Calculated properties

α-Cr | LAK | lattice constant a: 3.021 Å; vs experiment: a = 2.88 Å
CaCu5-type LaNi$_{5}$ | optB86b-vdW | lattice constant a: 4.958 Å | lattice constant c: 3.951 Å; vs experiment: a = 5.013, c = 3.984 Å